DFT results

FeZn12 in Im-3 / PET-OMat-S (machine-learned potential) / volume 15.0 Å³ per atom
orthorhombic MoF6, +1.5% uniaxial deformation along [001], cell otherwise fixed / GW (G0W0 from r2SCAN) / calculated smallest direct gap 7.644 eV
PbTi5 in Cmmm, orthorhombic, +0.5% (001) biaxial strain / r²SCAN / calculated band gap 0.00 eV
FeLuGe2 in Cmcm, orthorhombic, under biaxial strain of -4.5% in the (001) plane, other dimensions fixed / HSE06 (remark: doubtful: the k-mesh, or the interpolation on it, may be too coarse) / density of states within about 0.2 eV of the Fermi level 0.525 states/eV per atom
CdYbLi in P-6m2, hexagonal, -4.5% [11-20] uniaxial strain / SevenNet-l3i5 (machine-learned potential) / volume 25.6 Å³ per atom
BiIn2Se in Fd-3m, cubic / r²SCAN / longitudinal speed of sound in a polycrystal 2.979 km/s / transverse speed of sound in a polycrystal 1.287 km/s / elastic Debye temperature 142.8 K
AgBC4PN3 in R3m, rhombohedral, -1.2% [11-20] uniaxial strain / PET-OMat-S (machine-learned potential) / energy relative to the unstrained cell -0.519 meV/atom / uniaxial stress, positive in tension -0.032 GPa
Al2NiIr2CoHf2 in P-4m2, tetragonal / r²SCAN / transverse speed of sound in a polycrystal 2.404 km/s / elastic Debye temperature 326.8 K
IF5 in Cmc21, orthorhombic, P = 3 GPa / HSE06+D3 / volume 14.4 Å³ per atom [measured: IF5 (C2/c) at ambient pressure: volume = 15.91 Å³/atom (diffraction)]
W2CaSrO8 in I-4, tetragonal / PBEsol (remark: doubtful) / hole mass (harmonic mean over directions) 2.234 m_e
CsVN2 in Fd-3m, +0.5% uniaxial strain along [110] / HSE06 / density 4.949 g/cm³ / mean distance to the nearest neighbour 2.201 Å / shortest distance from N to its first shell of neighbours 1.792 Å / longest distance from N to its first shell of neighbours 1.795 Å / mean transverse strain -0.151 %
TaNbCo6 in Pmm2 / MACE-MPA-0 (machine-learned potential) / shear modulus (Hill average) 79.77 GPa / Young's modulus (Hill average) 213.5 GPa / Poisson's ratio (Hill average) 0.338 / longitudinal speed of sound in a polycrystal 5.546 km/s / transverse speed of sound in a polycrystal 2.741 km/s / elastic Debye temperature 397.2 K
SrBa3Ge2O8 in Amm2, orthorhombic, under +3% shear between [100] and [010] / PBEsol (remark: doubtful) / hole mass (harmonic mean over directions) 1.742 m_e
HgK2SiSSe3 in Cm, monoclinic / PBEsol / median energy of the optical transitions 4.923 eV
AgAuB2S4 in I-4 / r²SCAN / hole mass (harmonic mean over directions) 0.801 m_e
WSi in P213, cubic, +1.5% [111] uniaxial strain / TPSS / calculated band gap 0.00 eV
MoK2OCl5 in I4mm, tetragonal / optB88-vdW / net moment 0.11 μB per atom
Ru2SrGe2 in I4/mmm, tetragonal / PBEsol / elastic constant C33 120.6 GPa / elastic constant C44 55.52 GPa / Poisson's ratio (Hill average) 0.247 / longitudinal speed of sound in a polycrystal 4.636 km/s / transverse speed of sound in a polycrystal 2.686 km/s / elastic Debye temperature 334.1 K
ordered AlP0.2Sb0.8 in I-4, tetragonal, P = 4.5 GPa / SCAN / hole mass (harmonic mean over directions) 0.270 m_e
Cu5Ag4Ru in P3m1, trigonal / PBEsol / spin polarisation near the Fermi level 0.32 %
Ge2SnO4 in C2/m, monoclinic / PBEsol / mean electron mass 0.41 electron masses
Ga4BPAs4 in Imm2, orthorhombic / SCAN (remark: doubtful: it includes the strain energy of another functional's geometry) / energy of formation -0.22 eV per atom
SbICl6 in P-421m, tetragonal / M08-SO / calculated smallest direct gap 4.036 eV
Co4Ti6Si3Ge3 in Amm2, orthorhombic / PBEsol / energy of formation -0.73 eV per atom
CuAgNiCo in Pmm2, orthorhombic / EAM (force field) / shear modulus (Hill average) 33.79 GPa / Young's modulus (Hill average) 93.13 GPa / Poisson's ratio (Hill average) 0.378 / longitudinal speed of sound in a polycrystal 4.335 km/s / transverse speed of sound in a polycrystal 1.919 km/s / elastic Debye temperature 273.7 K
C4H8N10O8 in P-1, triclinic, under biaxial strain of +3% in the (001) plane, other dimensions fixed / HSE06+D3(BJ) / calculated smallest direct gap 3.842 eV
GaNaO2 in R-3m, rhombohedral, in the unit cell of AgGaO2 / HSE06 / mean electron mass 0.33 electron masses
CoLaSb in I41md, tetragonal / r²SCAN / volume 23.7 Å³ per atom
Fe3PdNi12 in P4/mmm / r²SCAN / bulk modulus 208 GPa
LiO2Br in P42/ncm, tetragonal, -2.4% (001) biaxial strain / HSE06+D3 / volume 14.2 Å³ per atom
ordered Ga0.625Al0.375Sb in Amm2, orthorhombic / PET-OMAD-S (machine-learned potential) / lowest optical phonon at the zone centre (negative if imaginary) 46.48 cm⁻¹
CrMnB4 in P6/mmm, hexagonal / HSE06 / calculated band gap 0.00 eV